alpha-quartz SiO2 (space group P3221) was studied in DFT (PBE), where its calculated direct band gap equals 6.475 eV. Measurements on SiO2 (P42/mnm) find an optical gap of 8.75 eV (single crystal, 290 K, optical absorption threshold). Within DFT (PBEsol), elpasolite Cl$_{6}$Cs$_{2}$LaNa (space group Fm$\bar{3}$m) is found to have a calculated direct band gap of 4.994 eV. orthorhombic HfO$_{6}$Si$_{2}$ (space group C222) was studied in HSE06@PBE, where its calculated direct band gap equals 6.888 eV. Within PBE+D3, rhombohedral Ga$_{4}$SSe$_{2}$Te (space group R3m) is found to have a calculated direct band gap of 0.620 eV. cubic Hf$_{2}$KLaO$_{6}$ (space group Fm$\bar{3}$m) (at p = 9 GPa) was studied in HSE06@PBE, where its calculated direct band gap equals 5.034 eV. monoclinic ordered InAl0.5Ga0.5O3 (space group Cm) (+1.6% (001) biaxial strain, out-of-plane dimension fixed) was studied in HSE06@PBE, where its calculated direct band gap equals 3.354 eV. tetragonal GeO$_{2}$ (space group I4$_{1}$/amd) was studied in HSE06@PBE, where its calculated direct band gap equals 4.778 eV. Experimentally, GeO2 (rutile, P42/mnm) has an optical gap of 5.35 eV (direct-allowed transition). Within HSE06@PBE, trigonal Al$_{2}$AsP (space group P3m1) (ε$_{biax}$ = +3% in the (10$\bar{1}$0) plane, all other strains zero) is found to have a calculated direct band gap of 2.325 eV. tetragonal BaO$_{3}$Ti (space group P4mm) (ε$_{biax}$ = +2.4% in the (100) plane, all other strains zero) was studied in HSEsol, where its calculated direct band gap equals 3.691 eV. Measurements on unstrained BaO3Ti (P4mm) find a smallest direct gap of 3.05 eV (298 K, optical absorption). monoclinic HfO$_{4}$Zr (space group Pc) (biaxially strained by -1.5% in the (001) plane) was studied in DFT (LDA), where its calculated direct band gap equals 4.071 eV. S (space group P3121) was studied in DFT (PBEsol), where its calculated direct band gap equals 2.443 eV. Within DFT (PBE), zinc blende BeS is found to have a calculated direct band gap of 5.608 eV.